Task: estimate the r²SCAN result for MnFe2Co4Pt2 (P3m1).
Answer: magnetization M 1.89 μB per atom

Task: estimate the r²SCAN result for Hf₂Co₃Ni₄ (C2/m) (-2.4% biaxial strain in the (010) plane, other dimensions held).
Answer: magnetization M 0.46 μB per atom

Q: What does PBEsol give for CrTaN₂ (Cm)?
A: The magnetization M is 0.00 μB per atom.

Task: estimate the r²SCAN result for UPb₂ (Cmmm).
Answer: magnetization M 0.98 μB per atom

Task: estimate the r²SCAN result for Ti₄WCu₃ (P4/mmm).
Answer: magnetization M 0.30 μB per atom

Task: estimate the PBEsol result for ordered Hf₀.₅Ti₀.₅Br₃ (P3̄1m) (+4.5% biaxial strain in the (11-20) plane) (remark: doubtful: the k-mesh, or the interpolation on it, may be too coarse).
Answer: magnetization M 0.12 μB per atom

Q: What does HSE06 give for pyrochlore Y₂V₂O₇ (+2.25% biaxial strain in the (111) plane, other dimensions held)?
A: The magnetization M is 0.18 μB per atom.

Q: What does HSE06 give for CsNiRhCl₆ (P3̄1m)?
A: The magnetization M is 0.22 μB per atom.

Task: estimate the LDA result for Fe₃Pt₄In (Pmmm).
Answer: magnetization M 1.16 μB per atom

Task: estimate the PBEsol+SOC result for Cd₂EuSb₂ (P3̄m1).
Answer: magnetization M 1.38 μB per atom
Experiment gives it a saturation moment per atom of 1.4 μB (trigonal, single crystal, in a saturating field, 2 K, isothermal magnetisation).

Q: What does r2SCAN+rVV10 give for VSn4S10 (P-3m1)?
A: The magnetization M is 0.07 μB per atom.

Q: What does BEEF-vdW give for VCo2Ga (Pm-3m)?
A: The magnetization M is 0.50 μB per atom.
Measurements on VCo2Ga (L2_1 Heusler, Fm-3m) find a saturation moment per atom of 0.48 μB.

Q: What does PBEsol give for Co3Ni7 (C2/m)?
A: The magnetization M is 0.96 μB per atom.

Task: estimate the HSE06 result for CrSnS₂ (R3̄m) (spins up-up-down).
Answer: magnetization M 0.25 μB per atom

Task: estimate the HSE12 result for Cs₂NiRhS₄ (P2/c).
Answer: magnetization M 0.12 μB per atom

Task: estimate the HSE06 result for Rb2CoF6 (Fm-3m) (-1.2% uniaxial strain along [001]).
Answer: magnetization M 0.11 μB per atom